Calculated properties

When ZrSe2 (P-3m1) is measured, the smallest direct gap is 1.61 eV. At the PBEsol+SOC level, ZrSe2 (No. 137) shows a theoretical direct band gap of 0.331 eV. At the PW91 level, NaLaTi2O6 (I-42m) (-2.25% uniaxial strain along [001]) shows a theoretical direct band gap of 2.119 eV.